Relaxed structures from a DFT study of interstitial Cr in CaF2 (Fm-3m)

They can include metastable forms and reference structures, such as a clean host or a free molecule. Learned potentials proposed many of the starting structures, and made any amorphous part.

A periodic cell (Ca39CrF78, charge -3, atomic moments summing to 3.4 μB), relaxed in r2SCAN:
118
Lattice="-8.1575 5.4383 8.1575 -8.1575 -8.1575 5.4383 8.1575 5.4383 8.1575" pbc="T T T"
Ca -0.028 0.032 0.057
F -1.378 -1.362 1.352
Ca -2.736 -0.018 2.69
F -4.124 1.187 4.048
F -4.148 -4.044 4.117
F -4.092 -1.418 4.06
F -1.368 -1.442 4.058
F -1.338 1.147 4.05
F 1.35 1.346 4.086
Ca -5.472 -5.516 5.438
Ca -2.733 -2.741 5.449
Ca -5.479 -0.021 5.433
Ca 0.026 -0.024 5.436
Ca -2.72 2.429 5.446
Ca 2.712 2.679 5.446
F -0.645 3.317 5.472
F -4.796 3.357 5.542
F -6.859 -6.757 6.844
F -6.786 -4.099 6.76
F -4.092 -4.098 6.8
F -6.799 -1.375 6.779
F -4.089 -1.435 6.785
F -1.374 -1.435 6.784
F -1.337 1.149 6.817
F -4.122 1.152 6.818
F -6.824 1.328 6.793
F 1.367 1.328 6.808
F 1.554 4.05 6.805
F 4.108 4.09 6.793
F -2.715 3.335 7.511
Ca -5.249 2.918 7.964
Ca -0.199 2.92 7.954
Ca -5.473 -2.749 8.136
Ca -8.15 -0.025 8.16
Ca -2.736 -0.022 8.17
Ca -8.349 -5.269 8.345
Ca -2.709 5.431 8.306
F -8.75 -2.977 8.728
F -10.816 -4.825 8.802
F -6.619 -4.127 9.509
F -4.047 -4.078 9.517
F -4.092 -1.371 9.505
F -1.384 -1.377 9.502
F -6.752 -1.303 9.502
F -9.477 1.435 9.465
F -6.781 1.396 9.478
F -4.085 1.37 9.481
F -1.384 1.366 9.47
F 1.322 1.39 9.473
F -6.811 4.098 9.521
F 1.353 4.093 9.514
F 4.065 4.097 9.496
F -4.099 4.069 9.702
F -1.352 4.058 9.707
Cr -11.18 -2.356 10.592
Ca -5.437 0.058 10.821
Ca -0.042 0.065 10.813
Ca -8.105 2.728 10.842
Ca 2.65 2.734 10.835
Ca 0.021 5.463 10.848
Ca -8.01 -2.738 10.886
Ca -2.743 -2.721 10.867
Ca -10.885 0.335 10.868
Ca -2.731 2.709 10.866
Ca -5.479 5.469 10.85
F -4.099 -1.364 12.201
F -1.401 -1.366 12.203
F -6.733 -1.275 12.216
F -6.799 1.374 12.229
F -4.091 1.356 12.182
F -1.375 1.358 12.152
F 1.341 1.371 12.205
F -6.797 4.075 12.226
F 1.344 4.081 12.215
F -4.081 6.794 12.237
F -1.382 6.791 12.239
F 1.351 6.798 12.24
F 1.198 -1.276 12.253
F -9.461 1.372 12.277
F -4.096 4.082 12.287
F -1.364 4.082 12.275
F -13.063 -2.895 13.028
F -8.688 -2.902 13.061
Ca -5.477 -2.686 13.615
Ca -8.136 -0.072 13.612
Ca -2.743 -0.056 13.552
Ca -5.466 2.712 13.579
Ca 0.025 2.705 13.568
Ca -2.735 5.45 13.577
Ca -0.03 8.105 13.596
F -1.33 1.29 14.698
F -4.113 1.329 14.774
F -1.396 -1.368 14.95
F -6.805 4.058 14.949
F -4.111 4.114 14.918
F -1.324 4.149 14.86
F -1.428 9.534 14.943
F -4.094 -1.352 14.952
F -12.245 -1.298 15.014
F -9.525 -1.294 15.03
F -6.759 -1.31 14.999
F -9.519 1.339 14.952
F -6.799 1.352 14.954
F -4.078 6.793 14.955
F -1.384 6.806 14.955
F 1.099 9.458 15.007
Ca -2.649 2.666 15.972
Ca -10.893 0.025 16.328
Ca -8.179 2.695 16.279
Ca -5.453 5.423 16.34
Ca -2.733 8.188 16.271
Ca -5.251 0.171 16.501
F -4.586 2.452 17.183
F -6.975 1.322 17.644
F -6.888 4.11 17.643
F -4.13 6.895 17.624
F -9.56 1.362 17.674
Ca -5.807 2.678 19.11

A periodic cell (Ca39CrF78, charge +1, atomic moments summing to 4.3 μB), relaxed in r2SCAN:
118
Lattice="-8.1575 5.4383 8.1575 -8.1575 -8.1575 5.4383 8.1575 5.4383 8.1575" pbc="T T T"
F -1.36 -1.359 1.362
Ca -2.71 -0.01 2.713
F -4.075 -4.08 4.079
F -4.07 -1.375 4.074
F -1.361 -1.361 4.083
F -1.342 1.349 4.069
F -4.089 1.373 4.093
F 1.362 1.361 4.079
Ca -5.438 -5.421 5.447
Ca -2.708 -2.73 5.443
Ca -5.439 -0.161 5.442
Ca 0.014 -0.013 5.438
Cr -5.436 2.72 5.438
Ca -2.556 2.719 5.438
Ca 2.72 2.719 5.438
F -6.795 -6.794 6.795
F -6.794 -4.075 6.799
F -4.081 -4.074 6.802
F -6.808 -1.374 6.811
F -4.068 -1.374 6.811
F -1.358 -1.36 6.799
F -1.344 1.348 6.807
F -6.786 1.372 6.788
F -4.093 1.373 6.787
F 1.36 1.36 6.796
F -6.787 4.066 6.783
F -4.093 4.065 6.781
F -1.344 4.088 6.81
F 1.36 4.075 6.796
F 4.078 4.076 6.799
Ca -8.142 -5.438 8.146
Ca 2.719 5.418 8.149
Ca -5.438 -2.729 8.178
Ca -8.166 -0.007 8.168
Ca -2.71 -0.007 8.168
Ca 0.014 2.717 8.17
Ca -5.44 2.72 8.318
F -9.498 -4.069 9.507
F -6.797 -4.08 9.521
F -4.078 -4.079 9.52
F -9.516 -1.36 9.519
F -6.794 -1.356 9.521
F -4.082 -1.355 9.521
F -1.361 -1.359 9.517
F -9.516 1.363 9.518
F -6.808 1.351 9.536
F -4.07 1.352 9.532
F -1.361 1.363 9.519
F 1.363 1.355 9.513
F -6.807 4.09 9.53
F -4.069 4.091 9.531
F -1.358 4.078 9.517
F 1.361 4.074 9.522
F 4.077 4.076 9.521
Ca -8.143 -2.707 10.879
Ca -2.733 -2.707 10.878
Ca -10.865 0.011 10.875
Ca -5.438 -0.009 10.896
Ca -0.01 0.012 10.873
Ca -8.169 2.722 10.889
Ca -2.708 2.721 10.888
Ca 2.72 2.701 10.868
Ca -0.009 5.429 10.87
Ca -5.438 5.457 10.886
F -9.517 -1.358 12.233
F -6.796 -1.362 12.242
F -4.081 -1.363 12.241
F -1.358 -1.358 12.233
F -12.227 -1.345 12.245
F -9.518 1.36 12.239
F -6.8 1.36 12.237
F -4.075 1.358 12.238
F -1.359 1.359 12.236
F 1.357 1.36 12.237
F -6.795 4.081 12.233
F -4.08 4.08 12.232
F -1.359 4.077 12.24
F 1.352 4.064 12.227
F -4.079 6.8 12.236
F -1.375 6.788 12.226
F 1.374 6.811 12.253
Ca -10.868 -2.71 13.603
Ca -0.008 -2.709 13.603
Ca -8.168 -0.002 13.585
Ca -2.707 -0.003 13.585
Ca -5.437 2.728 13.578
Ca -0.011 2.707 13.599
Ca -2.732 5.425 13.594
Ca -0.162 8.158 13.597
F -12.238 -1.357 14.95
F -6.807 -1.371 14.942
F -4.069 -1.372 14.943
F -6.806 1.368 14.94
F -4.068 1.368 14.938
F -9.518 -1.359 14.957
F -1.357 -1.36 14.955
F -9.515 1.356 14.954
F -1.36 1.355 14.956
F -6.795 4.074 14.951
F -4.08 4.074 14.953
F -1.357 4.078 14.955
F -4.078 6.797 14.951
F -1.377 6.788 14.967
F -1.377 9.527 14.967
Ca -5.437 0 16.154
Ca -10.891 0.002 16.303
Ca -8.166 2.727 16.305
Ca -2.708 2.726 16.305
Ca -5.437 5.448 16.294
Ca -2.733 8.156 16.328
F -6.783 1.346 17.685
F -4.088 1.348 17.685
F -9.533 1.371 17.667
F -6.807 4.093 17.662
F -4.067 4.094 17.661
F -4.081 6.794 17.673
Ca -5.437 2.88 19.03
F -6.806 4.094 20.399

A periodic cell (Ca39CrF78, charge +3, atomic moments summing to 2.7 μB), relaxed in r2SCAN:
118
Lattice="-8.1575 5.4383 8.1575 -8.1575 -8.1575 5.4383 8.1575 5.4383 8.1575" pbc="T T T"
F -1.34 -1.362 1.343
Ca -2.669 -0.069 2.681
F -4.081 -4.113 4.071
F -1.336 -1.394 4.057
F -4.024 -1.345 4.084
F -1.398 1.3 4.072
F 1.349 1.36 4.063
F -4.255 1.525 4.463
Ca -5.455 -5.427 5.45
Ca -2.684 -2.776 5.431
Ca 0.051 -0.043 5.408
Cr -5.441 2.72 5.439
Ca 2.72 2.719 5.439
Ca -2.423 2.607 5.543
Ca -5.324 -0.301 5.563
F -6.417 1.529 6.626
F -4.241 3.683 6.634
F -6.82 -6.781 6.793
F -6.806 -4.062 6.81
F -4.109 -4.104 6.789
F -1.368 -1.35 6.761
F 1.396 1.366 6.778
F 1.351 4.073 6.817
F 4.092 4.079 6.816
F -4.021 -1.486 6.877
F -6.805 -1.324 6.868
F -3.978 1.243 6.907
F -1.242 1.295 6.855
F -1.398 4.081 6.853
Ca -8.164 -5.43 8.157
Ca -5.455 -2.765 8.226
Ca -8.199 -0.057 8.226
Ca -2.666 -0.061 8.234
Ca 0.051 2.706 8.198
Ca 2.717 5.397 8.179
Ca -5.333 2.611 8.456
F -6.779 4.074 9.381
F -9.646 -4.094 9.534
F -6.867 -4.095 9.546
F -4.114 -4.087 9.538
F -9.532 -1.387 9.524
F -9.525 1.341 9.501
F -6.806 1.303 9.475
F -1.349 1.377 9.541
F 1.389 1.383 9.527
F -4.03 4.087 9.479
F -1.35 4.077 9.523
F 4.104 4.063 9.525
F -6.814 -1.38 9.568
F -4.105 -1.368 9.564
F -1.35 -1.368 9.555
F -4.025 1.3 9.646
F 1.373 4.079 9.554
Ca -0.038 5.389 10.836
Ca -8.162 -2.721 10.911
Ca -2.771 -2.676 10.909
Ca -10.88 -0.008 10.868
Ca -5.443 -0.05 10.946
Ca -0.035 0.056 10.888
Ca -8.166 2.701 10.853
Ca -2.677 2.716 10.926
Ca 2.736 2.707 10.867
Ca -5.436 5.478 10.857
F -6.779 4.076 12.144
F -12.266 -1.47 12.206
F -9.545 -1.367 12.226
F -9.522 1.343 12.2
F -6.803 1.358 12.182
F 1.363 1.394 12.245
F -4.065 4.098 12.184
F -1.331 4.085 12.248
F -4.067 6.802 12.219
F -1.32 6.796 12.182
F -6.81 -1.379 12.292
F -4.098 -1.357 12.331
F -1.384 -1.323 12.26
F -4.076 1.36 12.291
F -1.356 1.375 12.275
F 1.39 4.189 12.268
F 1.52 7.194 12.402
Ca -8.2 0.002 13.548
Ca -5.435 2.769 13.528
Ca -0.297 8.27 13.492
Ca -10.839 -2.672 13.637
Ca -0.05 -2.65 13.637
Ca -2.712 0.017 13.622
Ca 0.003 2.726 13.606
Ca -2.714 5.44 13.563
F 1.533 9.353 14.573
F -6.85 1.416 14.828
F -12.25 -1.362 14.921
F -9.528 -1.359 14.95
F -9.526 1.342 14.935
F -6.774 4.085 14.909
F -4.063 4.101 14.907
F -4.008 6.814 14.93
F -1.231 6.812 14.94
F -6.847 -1.37 14.995
F -1.379 -1.357 14.975
F -4.072 1.415 15
F -1.353 1.378 14.973
F -1.345 4.104 14.95
F -1.321 9.578 14.964
F -4.099 -1.356 15.093
Ca -5.544 0.105 16.018
Ca -8.211 2.779 16.239
Ca -2.679 2.775 16.248
Ca -5.422 5.483 16.248
Ca -10.928 0.012 16.276
Ca -2.712 8.15 16.318
F -9.636 1.425 17.619
F -6.902 1.475 17.568
F -4.073 4.043 17.607
F -6.855 4.204 17.598
F -4.071 6.782 17.664
F -4.463 1.192 17.847
Ca -5.554 3.021 18.913
F -6.853 4.064 20.392

A periodic cell (Ca39CrF78, charge +4, atomic moments summing to 1.8 μB), relaxed in r2SCAN:
118
Lattice="-8.1575 5.4383 8.1575 -8.1575 -8.1575 5.4383 8.1575 5.4383 8.1575" pbc="T T T"
F -1.418 -1.324 1.362
Ca -2.742 0 2.744
F -4.224 -1.386 4.045
F -4.234 -4.142 4.087
F -1.424 -1.386 4.064
F 1.338 1.349 4.096
F -4.075 1.352 4.092
F -1.379 1.329 4.156
Ca -2.748 -2.762 5.417
Ca -0.018 -0.084 5.416
Ca 2.745 2.734 5.42
Ca -8.172 -8.109 5.485
Ca -5.41 0.068 5.478
Ca -2.724 2.704 5.472
Ca -5.352 -5.539 5.554
F -4.13 -1.403 6.74
F 1.399 1.28 6.71
F -6.809 -6.784 6.831
F -6.769 -4.113 6.767
F -4.088 -4.086 6.811
F -1.4 -1.426 6.763
F -6.773 -1.288 6.822
F -6.817 1.411 6.789
F -4.096 1.356 6.8
F -4.061 4.069 6.797
F 4.115 4.122 6.761
F -6.805 4.176 6.813
F -1.373 1.275 6.938
F 1.415 4.071 6.915
F -1.328 4.027 6.978
Ca 0.12 2.573 7.924
Ca -2.826 -0.129 8.037
Ca -5.495 2.758 8.11
Ca -8.181 -5.495 8.244
Ca -5.425 -2.735 8.197
Ca -8.163 0.086 8.208
F 1.457 1.256 9.43
F -6.809 -4.083 9.539
F -4.076 -4.055 9.524
F -9.503 -1.366 9.515
F -6.82 -1.367 9.496
F -4.097 -1.372 9.498
F -1.368 -1.221 9.45
F -4.016 1.303 9.45
F -9.502 1.389 9.522
F -6.752 1.39 9.517
F -6.823 4.102 9.52
F -4.124 4.11 9.473
F 3.928 4.094 9.462
F -9.519 -4.094 9.592
F 0.915 3.697 9.879
F -0.964 1.77 9.963
F -1.398 4.064 10.034
Ca 0.129 -0.243 10.749
Ca -5.486 -0.032 10.843
Ca 2.928 2.613 10.77
Ca -8.16 -2.716 10.882
Ca -2.709 -2.672 10.858
Ca -10.849 -0.035 10.858
Ca -8.18 2.736 10.868
Ca -3.204 2.715 10.876
Ca -5.492 5.471 10.912
Ca -0.021 5.916 10.895
Cr -0.268 3.023 11.179
F 0.897 1.715 11.868
F -9.518 -1.397 12.221
F -6.79 -1.365 12.207
F -4.031 -1.31 12.207
F -1.326 -1.137 12.229
F -9.581 1.344 12.218
F -6.814 1.36 12.21
F 1.072 3.996 12.167
F -6.794 4.054 12.237
F -12.227 -1.374 12.252
F -4.121 1.316 12.276
F -1.414 1.942 12.265
F -4.068 4.129 12.285
F -1.164 4.209 12.297
F -4.091 6.821 12.25
F 1.39 6.818 12.278
F -1.403 6.892 12.285
Ca -10.924 -2.682 13.547
Ca -5.337 -2.623 13.478
Ca -8.174 0.024 13.516
Ca -5.487 2.695 13.642
Ca -2.771 -0.024 13.684
Ca -2.795 5.549 13.687
Ca -0.009 8.261 13.655
Ca -0.019 2.756 14.079
F -6.754 -1.441 14.899
F -9.553 -1.35 14.906
F -9.529 1.317 14.932
F -6.812 1.281 14.947
F -4.067 4.061 14.944
F -12.211 -1.394 15.005
F -4.081 -1.363 14.962
F -1.381 -1.346 14.993
F -1.39 1.336 15.02
F -4.08 1.372 14.98
F -6.818 4.036 14.954
F -1.412 4.156 15.005
F -4.095 6.845 14.984
F -1.364 6.867 14.963
F -1.349 9.644 14.961
Ca -5.394 0.028 16.332
Ca -10.916 0.059 16.333
Ca -8.163 2.661 16.257
Ca -5.384 5.366 16.261
Ca -2.694 8.21 16.294
Ca -2.76 2.719 16.385
F -6.757 3.964 17.622
F -3.991 6.766 17.639
F -6.797 1.327 17.669
F -4.066 1.338 17.704
F -9.521 1.431 17.674
F -4.08 4.07 17.694
Ca -5.405 2.688 19.031
F -6.742 4.212 20.412

A periodic cell (Ca39CrF78, charge -2, atomic moments summing to 3.7 μB), relaxed in r2SCAN:
118
Lattice="-8.1575 5.4383 8.1575 -8.1575 -8.1575 5.4383 8.1575 5.4383 8.1575" pbc="T T T"
F -1.404 -1.393 1.308
Ca -2.747 -0.044 2.664
F 0.928 0.444 3.653
F -1.387 -1.381 4.035
F -1.565 1.398 4.031
F -4.092 -4.086 4.133
F -4.098 -1.358 4.09
F -4.148 1.332 4.074
Ca -5.443 -5.41 5.395
Ca -2.754 -2.755 5.419
Ca -5.48 -0.012 5.429
Ca -2.769 2.76 5.425
Ca -0.379 0.102 5.524
Ca 2.786 2.91 5.522
F 0.643 2.108 5.665
F -6.834 -6.737 6.662
F -6.799 4.065 6.73
F -6.817 -4.097 6.805
F -4.091 -4.089 6.799
F -6.832 -1.369 6.791
F -4.154 -1.366 6.782
F -1.575 -1.388 6.814
F -6.75 1.346 6.769
F -4.15 1.343 6.769
F -4.104 4.078 6.796
F -1.371 4.085 6.753
F 1.353 4.272 6.819
F 4.099 4.356 6.836
F -1.624 1.434 6.859
F 0.616 0.156 7.565
F 2.788 2.198 7.632
Ca 0.212 2.535 7.967
Ca -5.468 -2.724 8.116
Ca -5.464 2.672 8.107
Ca -8.158 -5.54 8.241
Ca -8.184 0.001 8.17
Ca -2.775 -0.001 8.182
F -6.882 4.055 9.318
F -4.085 -4.011 9.435
F -1.322 4.029 9.449
F -9.536 -4.068 9.478
F -6.782 -4.09 9.453
F -9.497 -1.382 9.523
F -6.798 -1.378 9.506
F -4.107 -1.361 9.512
F -1.367 -1.36 9.496
F -6.781 1.346 9.496
F -1.36 1.334 9.507
F -4.094 1.357 9.497
F -4.019 4.033 9.461
F 1.345 4.077 9.524
F 4.056 4.101 9.526
F -9.457 1.374 9.557
F 1.359 1.381 9.705
Ca -5.468 5.43 10.462
Ca -2.707 -2.732 10.842
Ca -10.847 0.01 10.845
Ca -5.456 -0.017 10.845
Ca 0.008 -0.019 10.822
Ca -2.647 2.676 10.782
Ca -0.03 5.39 10.832
Ca -8.157 -2.757 10.858
Ca -8.118 2.742 10.862
Ca 2.7 2.76 10.88
F -5.901 3.541 11.661
F -12.234 -1.372 12.226
F -9.514 -1.369 12.213
F -6.807 -1.332 12.229
F -1.369 -1.343 12.203
F -4.084 -1.241 12.232
F -6.889 1.217 12.2
F -1.336 1.345 12.212
F -9.536 1.361 12.243
F -4.003 1.385 12.178
F -1.471 4.064 12.211
F 1.297 4.07 12.246
F -1.322 6.789 12.153
F 1.329 6.772 12.22
F 1.349 1.357 12.284
Cr -5.628 5.134 13.268
Ca -10.819 -2.749 13.544
Ca -0.072 -2.739 13.524
Ca -0.026 8.193 13.537
Ca -5.457 -2.697 13.626
Ca -8.213 -0.039 13.595
Ca -2.676 -0.015 13.593
Ca -5.469 2.342 13.571
Ca -0.021 2.68 13.602
Ca -2.603 5.562 13.705
F -3.203 7.718 13.832
F -7.261 3.656 13.966
F -9.543 -1.382 14.935
F -1.359 -1.391 14.937
F -12.192 -1.328 14.872
F -9.534 1.347 14.936
F -1.325 4.01 14.932
F -1.349 9.55 14.901
F -6.825 -1.372 14.963
F -4.082 -1.345 14.957
F -6.826 1.253 15.005
F -4.043 1.299 14.977
F -1.347 1.31 14.974
F -1.101 6.848 14.976
F -3.18 5.684 15.874
Ca -8.143 2.854 16.181
Ca -2.862 8.031 16.175
Ca -2.718 2.774 16.3
Ca -10.874 0.01 16.36
Ca -5.458 -0.04 16.352
Ca -5.365 5.521 16.487
F -9.482 1.42 17.587
F -6.798 1.362 17.63
F -4.092 1.35 17.655
F -6.763 4.012 17.664
F -4.07 4.009 17.731
F -4.05 6.859 17.919
Ca -5.452 2.696 19.019
F -6.803 4.066 20.345

A periodic cell (Ca39CrF78, charge -2, atomic moments summing to 3.7 μB), relaxed in r2SCAN:
118
Lattice="-8.1575 5.4383 8.1575 -8.1575 -8.1575 5.4383 8.1575 5.4383 8.1575" pbc="T T T"
Ca -2.519 -0.185 2.522
F -4.013 1.327 4.019
F -4.088 -4.051 4.101
F -4.047 -1.341 4.064
F -1.359 1.362 4.077
F 1.317 1.375 4.078
F -1.366 -1.342 4.22
Ca -5.356 0.1 5.372
Ca -2.74 2.686 5.426
Ca 2.682 2.692 5.38
Ca -5.417 -5.395 5.47
Ca -2.726 -2.714 5.455
Ca -0.022 0.058 5.487
F -6.065 2.592 6.074
F -4.075 -4.065 6.821
F -6.803 -3.936 6.828
F -4.076 -1.377 6.793
F -1.358 -1.367 6.844
F -6.747 -1.194 6.765
F -3.992 1.259 6.846
F -1.369 1.362 6.829
F 1.325 1.359 6.834
F -3.932 4.077 6.781
F -1.344 4.067 6.802
F 1.285 4.067 6.802
F 3.827 4.135 6.764
F -6.781 -6.587 6.858
F 6.242 4.631 8.131
F -6.094 4.819 8.098
Ca -8.176 -5.384 8.203
Ca -5.385 -2.703 8.194
Ca -8.18 -0.248 8.184
Ca -2.694 -0.066 8.213
Ca -5.264 2.735 8.203
Ca -0.015 2.717 8.165
Cr -8.474 2.666 8.47
F -4.104 -4.09 9.508
F -9.536 -4.035 9.543
F -6.816 -4.047 9.53
F -4.024 1.281 9.544
F -1.365 1.364 9.53
F 1.345 1.364 9.53
F -3.886 4.12 9.531
F -1.32 4.062 9.518
F 1.335 4.068 9.521
F 3.943 4.091 9.532
F -6.771 -1.385 9.554
F -4.055 -1.406 9.566
F -1.359 -1.383 9.554
F -9.574 -1.308 9.579
F -10.045 2.728 10.046
F -8.134 4.625 10.055
F -5.967 2.98 10.375
Ca -5.581 5.278 10.723
Ca -8.171 -2.728 10.924
Ca -10.958 0.001 10.931
Ca -5.393 0.007 10.91
Ca -0.017 0.025 10.864
Ca -2.742 2.733 10.906
Ca 2.704 2.737 10.909
Ca -0.018 5.401 10.859
Ca -2.566 -2.908 11.027
Ca -8.046 2.72 11.255
F -9.524 -1.369 12.242
F -6.816 -1.373 12.239
F -1.417 -1.187 12.218
F 1.405 -1.124 12.209
F -1.37 4.09 12.249
F 1.378 4.101 12.245
F -4.155 6.75 12.184
F -1.378 6.718 12.188
F 1.331 6.715 12.159
F -4.087 -1.351 12.256
F -12.245 -1.337 12.259
F -9.524 1.282 12.279
F -4.061 1.364 12.275
F -1.354 1.423 12.261
F 1.348 1.445 12.265
F -4.068 4.088 12.275
F -6.744 1.255 12.355
F -6.773 4.163 12.485
Ca -0.041 8.164 13.43
Ca -10.886 -2.698 13.59
Ca -5.471 -2.682 13.605
Ca 0.035 -2.355 13.564
Ca -8.169 -0.034 13.642
Ca -2.746 0.024 13.618
Ca -5.408 2.725 13.626
Ca -0.006 2.765 13.593
Ca -2.779 5.492 13.577
F -2.23 8.375 14.124
F -9.53 1.347 14.908
F -6.797 1.347 14.946
F -1.406 4.085 14.941
F -4.247 6.687 14.923
F -9.526 -1.369 14.964
F -6.81 -1.366 14.957
F -4.065 -1.384 14.952
F -12.25 -1.349 14.952
F -1.377 -1.2 14.992
F -4.084 1.354 14.991
F -1.37 1.436 14.987
F -6.809 4.065 15.027
F -4.087 4.058 14.993
Ca -3.108 8.149 16.213
Ca -10.922 -0.031 16.344
Ca -5.412 -0.035 16.337
Ca -8.148 2.716 16.33
Ca -2.79 2.722 16.372
Ca -5.494 5.353 16.378
F -6.776 1.337 17.542
F -9.529 1.371 17.483
F -4.095 1.337 17.699
F -6.82 4.049 17.726
F -4.125 4.03 17.741
F -4.158 6.72 17.696
Ca -5.646 2.52 19.247
F -8.098 2.081 19.7

A periodic cell (Ca39CrF78, charge -4, atomic moments summing to 3.6 μB), relaxed in r2SCAN:
118
Lattice="-8.1575 5.4383 8.1575 -8.1575 -8.1575 5.4383 8.1575 5.4383 8.1575" pbc="T T T"
Ca -2.739 -0.354 2.762
F -0.805 0.813 2.894
F -4.078 -4.12 4.066
F -1.302 -1.586 4.086
F -4.161 -1.534 4.096
F 1.52 1.347 4.081
F -0.621 2.784 4.823
F -2.657 0.486 4.929
F -4.951 2.832 4.94
Ca -0.227 0.21 5.22
Ca -5.3 0.143 5.34
Ca -5.433 -5.492 5.364
Ca -2.712 -2.732 5.459
Ca 2.723 2.724 5.465
Ca -2.77 2.691 5.58
F -6.746 -6.8 6.746
F -6.637 -4.051 6.708
F -6.744 -1.306 6.737
F -4.043 -4.108 6.78
F -4.067 -1.374 6.784
F -1.351 -1.363 6.761
F -6.816 1.359 6.786
F 1.36 1.365 6.771
F -6.868 4.11 6.848
F 1.385 4.093 6.822
F 4.094 4.082 6.78
F -1.328 1.36 6.949
F -4.132 1.327 6.96
F -4.103 4.106 6.992
F -1.348 4.087 6.964
Ca -5.437 -2.676 8.121
Ca -8.143 -0.045 8.123
Ca -2.703 -0.011 8.116
Ca -5.488 2.748 8.13
Ca 0.03 2.73 8.128
Ca -7.909 -5.32 8.167
F -8.612 -3.178 8.384
F -1.358 -1.368 9.435
F -4.025 -4.083 9.482
F -4.063 -1.356 9.479
F -6.78 -1.337 9.485
F -9.508 -1.174 9.542
F -9.506 1.364 9.492
F -6.794 1.351 9.486
F -4.076 1.358 9.522
F -1.354 1.355 9.517
F 1.377 1.358 9.47
F -9.454 3.914 9.487
F 4.03 3.989 9.462
F -6.798 4.088 9.522
F -1.359 4.083 9.549
F 1.351 4.073 9.513
F -6.552 -4.026 9.573
F -4.089 4.086 9.564
F -10.892 -3.33 10.285
Ca -8.344 -2.903 10.694
Ca -2.708 -2.754 10.823
Ca -5.492 -0.024 10.829
Ca 0.077 -0.024 10.806
Ca -2.719 2.759 10.833
Ca -10.878 -0.008 10.872
Ca -8.111 2.681 10.863
Ca 2.676 2.695 10.865
Ca -5.459 5.419 10.88
Ca 0.011 5.406 10.883
F -1.276 -1.374 12.012
F -4.14 -1.402 12.098
F -4.14 1.429 12.102
F -1.291 1.438 12.079
F -12.227 -1.381 12.22
F -9.514 -1.393 12.223
F -6.828 -1.392 12.183
F -9.517 1.292 12.226
F -6.801 1.333 12.202
F 1.365 1.335 12.199
F 1.333 4.042 12.231
F -6.793 4.065 12.222
F -4.081 4.095 12.228
F -1.367 4.088 12.229
F 1.255 6.744 12.229
F -4.037 6.808 12.218
F -1.361 6.807 12.217
Ca -2.692 0.029 13.126
Ca -8.162 -0.051 13.534
Ca -10.877 -2.706 13.579
Ca -5.403 -2.666 13.621
Ca -2.709 5.45 13.552
Ca 0.021 8.175 13.613
Ca -0.117 -2.646 13.653
Ca -5.436 2.705 13.65
Ca -0.016 2.673 13.673
F -2.393 -2.024 14.244
F -6.871 -1.372 14.915
F -9.521 1.335 14.932
F -6.897 1.363 14.86
F -6.828 4.124 14.875
F -4.054 4.135 14.878
F -1.36 4.147 14.883
F -4.066 6.799 14.936
F -1.361 6.806 14.935
F -1.386 9.515 14.928
F -12.237 -1.368 14.95
F -9.528 -1.369 14.953
Cr -2.665 -0.352 15.741
Ca -8.133 2.763 16.244
Ca -10.867 -0.005 16.296
Ca -5.602 0.064 16.344
Ca -2.701 2.787 16.304
Ca -5.456 5.399 16.259
Ca -2.711 8.143 16.29
F -4.917 2.208 16.53
F -9.568 1.357 17.633
F -6.801 4.093 17.623
F -7.038 1.412 17.696
F -4.092 4.277 17.682
F -4.082 6.84 17.656
Ca -5.261 2.535 18.842
F -6.759 4.048 20.328
